Calculated properties

Q: What does vdW-DF-cx give for β-Si3N4 ([1-100] axis strained uniaxially by -3%)?
A: The electron effective mass is 0.49 m_e.
When Si3N4 (amorphous) is measured, the electron mass is 0.5 m_e (film, approximate value).

Task: estimate the LDA result for half-Heusler NiHfSi.
Answer: E_f -0.89 eV atom⁻¹

Q: What does PBE give for tetragonal Ni4CoSi10 [I4/mmm, tetragonal] (under biaxial strain of -1% in the (001) plane)?
A: The computed bandgap energy is 0.00 eV.

Task: estimate the PET-OMat-S (machine-learned potential) result for tetragonal K2Mg2SbBi [P4mm, tetragonal].
Answer: C44 10.17 GPa

Task: estimate the PBE result for tetragonal SiO2 [I-42d, tetragonal].
Answer: volume 15.4 Å3/atom
In experiments on SiO2 (P3221), the volume is 12.58 Å³/atom (298 K, diffraction).

Q: What does B3LYP give for Li3Sb [Fm-3m] (+1.2% biaxial strain in the (111) plane)?
A: The computed smallest direct gap is 3.265 eV.
As measured, Li3Sb (Fm-3m) has a smallest direct gap of 3.1 eV (film, optical).

Q: What does PBE+D3(BJ) give for rhombohedral Sb2Te3 [R-3m, rhombohedral]?
A: The volume is 31.4 Å3/atom.
Measurements on it find a volume of 31.97 Å³/atom (302 K, diffraction).

Task: estimate the PBE+D3(BJ) result for rhombohedral MoAsBr [R3m, rhombohedral] (remark: doubtful).
Answer: εs 22.8

Q: What does PBEsol give for orthorhombic ZrNb3O8 [Cmmm, orthorhombic]?
A: The volume is 10.3 Å3/atom.

Q: What does r²SCAN+rVV10 give for orthorhombic ZrHf3O8 [Pmm2, orthorhombic] (under biaxial strain of +3% in the (010) plane)?
A: The energy relative to the unstrained structure is 16.60 meV per atom and the average in-plane stress (σxx + σyy)/2 (tensile > 0) is 7.389 GPa.

Task: estimate the PBE result for NbCrSn [Ima2].
Answer: magnetic moment 0.54 μB per atom

Task: estimate the PBEsol result for orthorhombic PdTiSi2 [Pmmm, orthorhombic] (remark: without LO-TO splitting).
Answer: ω_max(Γ) 358 cm^-1

Task: estimate the PBE result for ZrTaF6 [Fm-3m].
Answer: ρ_calc 4.394 g/cm^3, average nearest-neighbor distance 2.069 Å, lattice constant a 8.358 Å and average Ta-site bond length (6 nearest neighbors) 2.062 Å

Q: What does LDA give for orthorhombic Pt2HfBa [Amm2, orthorhombic]?
A: The lattice constant a is 4.161 Å, the cell length b is 3.618 Å, the c is 13.01 Å, the ρ_calc is 11.97 g/cm^3 and the average nearest-neighbor distance is 2.787 Å.

Q: What does PBE give for orthorhombic MoReO6 [Cmmm, orthorhombic] (under biaxial strain of +1.5% in the (100) plane) (remark: doubtful)?
A: The D(E) averaged from about 0.4 eV below to about 0.4 eV above EF is 0.228 states/eV per atom and the energy relative to the unstrained structure is 9.226 meV per atom.

Q: What does GFN1-xTB (tight binding) give for rhombohedral Ge7Si3 [R3m, rhombohedral] (under biaxial strain of +0.8% in the (10-10) plane) (remark: doubtful: the gap is so narrow that the bands may be inverted)?
A: The harmonic mean of the directional hole effective masses is 0.093 m_e.